First-principles data

## LaCdGa2Al [I-4m2, tetragonal]
LDA results
cell volume per atom: 20.2 Å^3/atom

## Zr5Ir [Cmmm, orthorhombic], lattice parameters set to Nb5Ir values
PET-OMat-S (machine-learned potential) results
softest optical mode frequency at q = 0 (negative if unstable): 121.0 cm^-1

## AgPN2 [I-42d, tetragonal], under an applied pressure of 12 GPa
PBEsol results
cell volume per atom: 10.3 Å^3/atom

## TiMoSSe3 [P3m1]
rVV10 results
softest optical mode frequency at q = 0 (negative if unstable): 22.96 cm^-1

## MgVRu2 [P4/mmm, tetragonal]
r2SCAN results
a-axis lattice constant: 2.997 Å
cell parameter along the c axis: 6.268 Å
density: 8.182 g cm⁻³
mean nearest-neighbour distance: 2.594 Å

## YRhTe [F-43m]
PBEsol results
remark: without LO-TO splitting
highest optical phonon frequency at Γ: 188 cm^-1

## hexagonal lanthanum(III) oxide [P-3m1, trigonal], ε = +1.5% along [1-100], all other strain components zero
PBEsol results
calculated minimum direct band gap: 3.868 eV
experiment: La2O3 (C-form, Ia-3): optical gap = 5.6 eV (film, onset of strong absorption, UV absorption edge)

## NaSbTe2 [R3m]
HSE03 results
calculated minimum direct band gap: 1.347 eV
experiment: NaSbTe2 (alloy, Fm-3m): band gap = 0.47 eV